Simulation summary

Formula & Symmetry & System & Theory & Theoretical energy band gap [eV] & observed \\
\hline
NaAgGa₂Te₄ & I4̄ & - & HSEsol & 1.63 & - \\
NbMo₄ & R3̄m & - & DFT (PBEsol) & 0.00 & - \\
LiZrRuBi & F-43m & - & DFT-LDA & 0.76 & - \\
ordered AgBr₀.₅Cl₀.₅ & Cmmm & - & HSEsol & 2.35 & - \\
SrLaInSn & F4̄3m & - & BEEF-vdW & 0.00 & - \\
CdVAlO₄ & Imma & - & AM05+U & 1.68 & - \\
3R-MoTe2 & R3m & - & r2SCAN+rVV10 & 0.91 & MoTe2 (2H hexagonal, P63/mmc): band gap 0.83 eV \\
ScZr2ZnN & P4/mmm & - & HSE06 hybrid DFT & 0.00 & - \\
YRu₂SiP & I4mm & - & HSE06 hybrid DFT & 0.00 & - \\
Nb₃TiRh₂ & P4mm & - & r2SCAN meta-GGA & 0.00 & - \\
Ba₂Pd₃ & Immm & same cell size and shape as Sr₂Pd₃ & PBEsol+SOC & 0.00 & - \\
Cd₄HgS₃Te₂ & R3m & +6.75% [112̄0]/[11̄00] shear strain & r2SCAN meta-GGA & 0.00 & - \\
Pd₂CuSn & I4/mmm & -4.5% (010) biaxial strain, out-of-plane dimension fixed & HSE06 hybrid DFT & 0.00 & - \\
GeSi₃C₃Sn & Amm2 & - & HISS & 0.00 & - \\
CsRb2Na3Sb2 & R-3m & - & r2SCANh & 1.14 & - \\
orthorhombic perovskite lanthanum scandate & - & -1.2% axial strain in the [010] direction & GW (G0W0 from r2SCAN) & 6.56 & unstrained LaScO3 (Pnma): band gap 6.0 eV (onset of optical conductivity) \\